CuAu-ordered Ga2PAs [P-4m2], on the lattice of Al2PAs by HSE03 -> computed smallest direct gap 1.740 eV [experimental value: GaP0.5As0.5 (alloy, F-43m): smallest direct gap = 2.04 eV (polycrystal, 1e+17 carriers per cm³, 300 K, electroreflectance)]
rutile (TiO2), +2.4% biaxial strain parallel to (100) by r2SCAN0 -> computed smallest direct gap 4.407 eV [experimental value: unstrained TiO2 (rutile, P42/mnm): smallest direct gap = 3.2 eV]
Al2O3 (aluminum oxide) [R-3] by HSEsol -> computed smallest direct gap 7.709 eV [experimental value: Al2O3 (α (corundum), R-3c): band gap = 9.0 eV (approximate value)]
K2TaNbO6 [P4/mmm], +1.2% shear strain between [100] and [001] by HSE06@PBE -> computed smallest direct gap 3.848 eV
ordered Mg0.5Zn0.5O [R-3m] by PBE+D3(BJ) -> computed smallest direct gap 2.855 eV [experimental value: Mg0.5Zn0.5O (alloy, P63mc): band gap = 4.5 eV (film)]
SnSi2Ge3 [P3m1], ε_[0001] = -0.5%, uniaxial by B3LYP -> computed smallest direct gap 1.030 eV
ZrHfGe2O8 [I-4], ε_[110] = +1%, uniaxial by HSE06@PBE -> computed smallest direct gap 5.960 eV
Bi2SeTe2, sheet by HSE06 -> computed smallest direct gap 1.748 eV
ordered ZnS0.875Se0.125 [Pm], ε_[010] = +3%, uniaxial by HSE06@PBE -> computed smallest direct gap 2.850 eV
Sc3GaO6 (scandium gallium oxide) [R3], P = 8 GPa by PBE0 -> computed smallest direct gap 7.351 eV
WTeSe, ultrathin sheet, +0.75% in-plane biaxial strain by PBE -> computed smallest direct gap 1.216 eV
Ga2Sb4Te9, ultrathin sheet by HSEsol (remark: doubtful: the step to a band edge, which was taken from another method's bands, may not hold here) -> computed smallest direct gap 0.511 eV